DFT results

Co2NbGa [P63/mmc] was studied in r2SCAN meta-GGA, where its ΔE_f equals -0.2 eV per atom.
Within r²SCAN+rVV10 shifted to the HSE06 gap, CsAlS3 [Cc] is found to have a long-wavelength index of refraction of 1.95, an ε_∞ of 3.81, a refractive index at 589 nm of 2.00, a double refraction at long wavelengths of 0.178, a Δn(589 nm) of 0.201 and an Abbe number of 26.
Rb2Al2P2O [C2/m] was studied in r2SCAN meta-GGA, where its ΔE_f equals -1.3 eV per atom.
Tl2CeAs2O6 [C2/m] was studied in r²SCAN+rVV10, where its 6s orbital population per Tl atom (occupied states) equals 1.8, its occupied Tl 6s band centre relative to the VBM equals -3.91 eV, its 6p orbital population per Tl atom (occupied states) equals 0.7, its occupied Tl 6p band centre relative to the VBM equals -3.40 eV, its 5d orbital population per Ce atom (occupied states) equals 1.4 and its occupied Ce 5d band centre relative to the VBM equals -4.27 eV.
Within r2SCAN meta-GGA, RuSi [Pnma] is found to have a cell volume per atom of 13 Å³/atom.
Pb2CoPuO6 [C2/m] was studied in r²SCAN+U, where its first-neighbor distance r(Pu–O) equals 1.92 angstrom, its first-neighbor distance r(Co–O) equals 2.08 angstrom and its first-neighbor distance r(Pb–O) equals 2.48 angstrom.
Within r²SCAN+rVV10, ZnSnBiSb [R3m] is found to have a single-crystal elastic constant C11 of 74.3 GPa, a single-crystal elastic constant C12 of 38.4 GPa, a single-crystal elastic constant C13 of 25.4 GPa, a single-crystal elastic constant C33 of 75.0 GPa, a single-crystal elastic constant C44 of 17.8 GPa and a single-crystal elastic constant C14 of -5.5 GPa.
Within r²SCAN + spin-orbit coupling, Li6Hf2ZrN6 [P-31m] is found to have an energy separation of the spin-split valence bands of 0.00 meV, a valence-band spin-splitting coefficient α of 0.00 eV Å, a conduction band spin-splitting energy of 0.00 meV and a conduction-band spin-splitting coefficient α of 0.00 eV Å.
Within r2SCAN meta-GGA, EuGaSn [P63/mmc] is found to have a maximum integrated spin magnetization within an atomic sphere of 6.92 μ_B and an energy of the lowest competing magnetic order relative to the lowest altermagnetic order of -4.0 meV per magnetic atom.
SrMgAg4In2 [R-3m] was studied in r2SCAN meta-GGA, where its bare conduction-electron plasma energy E_p equals 5.98 eV, its minimum Drude plasma frequency over polarization directions equals 4.75 eV, its energy of the lowest-lying plasmon equals 8.18 eV, its negative of the ratio of the real to the imaginary part of the permittivity at 633 nm equals 0.98, its absorptance averaged over the solar spectrum in the opaque limit equals 27 % and its T_lum (film thickness 10 nm) equals 33 %.
BaSrAu2In2 [P-3m1] was studied in r2SCAN meta-GGA, where its electronic density of states N(E_F) with SO coupling equals 0.77 per eV per atom.
Ca2MgRuO6 [C2/m] was studied in HSE06 hybrid DFT, where its computed minimum direct band gap equals 0.89 eV.
Within r²SCAN+rVV10, BaAg2BiP [P4/nmm] is found to have an EFG tensor eigenvalue V_zz for Ba of 3.94 ×10²¹ V/m², a Ba quadrupolar asymmetry parameter η_Q of 0.00, a Ba quadrupolar coupling magnitude of 22.5 MHz, a highest ν_NQR(Ba) of 11.3 MHz, an EFG tensor eigenvalue V_zz for Bi of -54.9 ×10²¹ V/m² and a Bi quadrupolar asymmetry parameter η_Q of 0.00.
Within HSE06 hybrid DFT, K6O3F [P21/m] is found to have a computed spin-resolved band gap (one channel) of 3.50 eV.
Cs2ZrBr5Cl [I4mm] was studied in r²SCAN+rVV10, where its EFG tensor eigenvalue V_zz for Cs equals 1.05 ×10²¹ V/m², its Cs quadrupolar asymmetry parameter η_Q equals 0.14, its Cs quadrupolar coupling magnitude equals 0.087 MHz, its highest ν_NQR(Cs) equals 0.019 MHz, its EFG tensor eigenvalue V_zz for Zr equals -1.97 ×10²¹ V/m² and its Zr quadrupolar asymmetry parameter η_Q equals 0.00.
Cs3NaIn2Br6 [C2/m] was studied in r²SCAN+rVV10 shifted to the HSE06 gap, where its index of refraction at 589 nm almost perpendicular to the ab-plane equals 1.92, its n (E ∥ b, λ = 589 nm) equals 1.93 and its refractive index at 589 nm for light polarized at 3° to a equals 1.94.
Within r2SCAN meta-GGA, Ce2Rh3Si5 [Ibam] is found to have a computed bandgap energy of 0.0 eV. In the lab, it shows a band gap of 0 eV (a metal, no gap).
Within r2SCAN meta-GGA, Cs2MoIO4F5 [Cmc21] is found to have an EFG tensor eigenvalue V_zz for Cs of 5.65 ×10²¹ V/m², a Cs quadrupolar asymmetry parameter η_Q of 0.58, a Cs quadrupolar coupling magnitude of 0.469 MHz, a highest ν_NQR(Cs) of 0.097 MHz, an EFG tensor eigenvalue V_zz for Mo of 19.2 ×10²¹ V/m² and a Mo quadrupolar asymmetry parameter η_Q of 0.53.
Within r²SCAN+U+rVV10, Tl2CrBr4 [I4/mmm] is found to have a 450 nm reflectance of 15 %, a 550 nm reflectance of 14 %, a 633 nm reflectance of 13 % and a 650 nm reflectance of 12 %.
Sr3Cu4Al2 [C2/m] was studied in r2SCAN meta-GGA, where its bare conduction-electron plasma energy E_p equals 3.54 eV, its minimum Drude plasma frequency over polarization directions equals 1.82 eV, its energy of the lowest-lying plasmon equals 3.17 eV, its optical transparency window width ΔE above the plasmon equals 0.00 eV, its negative of the ratio of the real to the imaginary part of the permittivity at 633 nm equals 0.94 and its absorptance averaged over the solar spectrum in the opaque limit equals 34 %.
Cu2MnSiSe4 [I-42m] was studied in r²SCAN shifted to the HSE06 gap, where its long-wavelength index of refraction equals 2.69, its ε_∞ equals 7.25, its refractive index at 589 nm equals 3.08, its double refraction at long wavelengths equals 0.061, its Δn(589 nm) equals 0.142 and its photon energy at which the direct absorption coefficient reaches 1 μm⁻¹ equals 2.03 eV.
Li2BaThBr8 [P2/m] was studied in r²SCAN+rVV10, where its 5p orbital population per Ba atom (occupied states) equals 6.0, its occupied Ba 5p band centre relative to the VBM equals -11.37 eV, its 6d orbital population per Th atom (occupied states) equals 2.1, its 5f orbital population per Th atom (occupied states) equals 0.6, its occupied Th 5f band centre relative to the VBM equals -1.03 eV and its 4p orbital population per Br atom (occupied states) equals 5.5.
RbYSe4 [P4/nbm] was studied in r²SCAN+rVV10, where its pressure derivative of the band gap equals -13.0 meV/GPa, its computed band-gap deformation potential dE_g/d ln V equals 0.50 eV, its computed logarithmic volume derivative of the minimum direct bandgap equals 0.95 eV and its bulk modulus under hydrostatic loading equals 38.7 GPa.
Within r2SCAN meta-GGA, the 193Ir Mössbauer spectrum of CaIrP [P213] is found to have an Ir isomer shift relative to Ir metal of 1.13 mm/s.